First-principles data

Task: estimate the r2SCAN meta-GGA result for CuAl2-type Zr₂Rh.
Answer: average volume per atom 20 Å³/atom

Q: What does r2SCAN meta-GGA give for Ti₂Ir₂PdCuAl₂ in P-4m2?
A: The average volume per atom is 14 Å³/atom.

Task: estimate the r²SCAN+rVV10 result for ordered GeBr₁.₅Cl₀.₅ in C2/m.
Answer: chlorine electric field gradient (Vzz) 9.78 ×10²¹ V/m², asymmetry parameter of the electric field gradient at Cl 0.14, Cl quadrupolar coupling constant CQ (absolute value) 19.3 MHz and highest Cl NQR frequency 9.69 MHz

Task: estimate the r2SCAN meta-GGA result for SrYGa3O7 in Cmm2.
Answer: mass per unit volume 5.01 g/cm^3

Q: What does r²SCAN+rVV10 give for AgZn2Te3 in Cc?
A: The Ag 4d partial density of states at the Fermi level per eV per Ag atom is 0.28, the Zn 3d partial density of states at the Fermi level per eV per Zn atom is 0.023, the Te 5s partial density of states at the Fermi level per eV per Te atom is 0.005 and the Te 5p partial density of states at the Fermi level per eV per Te atom is 0.72.

Task: estimate the r2SCAN meta-GGA result for LaTiN₂ in P4/nmm.
Answer: average volume per atom 14 Å³/atom

Q: What does r2SCAN meta-GGA give for La2YMg6 in P6/mmm?
A: The E_form is -0.1 eV per atom.

Q: What does r2SCAN meta-GGA give for SrCuMnS₃ in P2₁/m?
A: The shortest Cu–S bond length is 2.27 Å, the shortest Mn–S bond length is 2.36 Å and the shortest Sr–S bond length is 2.99 Å.

Q: What does r2SCAN meta-GGA give for NbNiCuZn in F-43m?
A: The wavelength of the dip in reflectivity is 740 nm and the minimum reflectance of the dip is 49 %.

Q: What does r²SCAN+rVV10 give for C₁₄H₁₅N₃O₄ in P-1?
A: The E_form is -0.2 eV per atom.

Q: What does HSE06 hybrid DFT give for RhI3 in C2/m?
A: The calculated smallest direct band-gap energy Eg,dir is 2.01 eV, the calculated Eg^SOC is 1.51 eV and the calculated direct gap Eg,dir with spin-orbit coupling included is 1.59 eV.
Experimentally, it has an optical gap of 1.2 eV (powder).

Q: What does r²SCAN+rVV10 give for BaLaAuTeSe₂ in Cmcm (remark: elastically unstable)?
A: The second-order elastic constant C44 is -16.6 GPa, the second-order elastic constant C55 is 21.3 GPa and the second-order elastic constant C66 is 30.2 GPa.

Q: What does r2SCAN meta-GGA give for Ca₃Mg₇Zn₂ in R-3m?
A: The ε″ (interband, 0.5 eV) is 128, the ε″ (interband, 0.75 eV) is 63, the ε″ (interband, 1 eV) is 43, the ε″ (interband, 1.25 eV) is 21, the ε″ (interband, 1.5 eV) is 12 and the ε″ (interband, 2 eV) is 8.9.

Q: What does r2SCAN meta-GGA give for Zr₃Cu₂ in P4/mmm?
A: The average volume per atom is 19 Å³/atom.

Q: What does HSE06 hybrid DFT give for Rb₃Mn₂Br₂Cl₅ in I4/mmm?
A: The calculated energy gap is 5.2 eV.

Q: What does r²SCAN+U+rVV10 give for LiTlFeBr₄ in I-4?
A: The splitting between the top valence band and the next same-spin band is 0.19 eV.

Task: estimate the r2SCAN meta-GGA result for Y4Ni2Ag5 in P2/m.
Answer: density of states at the Fermi level 0.69 per eV per atom

Q: What does r2SCAN meta-GGA give for ScZrAu₂Ga₂ in P-6m2?
A: The G is 55.0 GPa, the Young's modulus (Y) is 144 GPa, the Poisson's ratio is 0.30, the mass per unit volume is 10.1 g/cm^3, the bulk modulus (K) is 117 GPa and the Ranganathan–Ostoja-Starzewski anisotropy index is 0.50.

Task: estimate the r2SCAN meta-GGA result for NiPd9Zn2 in P4/mmm.
Answer: Ni 3d partial density of states at the Fermi level per eV per Ni atom 1.68, Pd 4d partial density of states at the Fermi level per eV per Pd atom 1.06 and Zn 3d partial density of states at the Fermi level per eV per Zn atom 0.009

Q: What does r2SCAN meta-GGA give for LaCo2 in R3m?
A: The K0 is 77 GPa.

Task: estimate the r2SCAN meta-GGA result for MgIr₂Sn in P4/mmm.
Answer: second-order elastic constant C11 301 GPa, second-order elastic constant C12 115 GPa, second-order elastic constant C13 170 GPa, second-order elastic constant C33 218 GPa, second-order elastic constant C44 101 GPa and second-order elastic constant C66 117 GPa

Task: estimate the r²SCAN+rVV10 shifted to the HSE06 gap result for CsNaTeCl₆ in P312.
Answer: static refractive index n(0) 1.84, optical dielectric constant 3.38, refractive index at 589 nm 1.92, long-wavelength birefringence 0.005, birefringence Δn at 589 nm 0.002 and Abbe number 13

Q: What does r²SCAN+rVV10 give for CsRe₃Se₄Br₂ in P2₁/c?
A: The electron effective mass at 7° from the a axis is 0.62 m_e and the me* at 7° from the ab-plane normal is 1.2 m_e.

Q: What does HSE06 hybrid DFT give for NaSm₂CuS₄ in Cmcm (remark: 4f levels left out)?
A: The calculated smallest direct band-gap energy Eg,dir is 1.91 eV.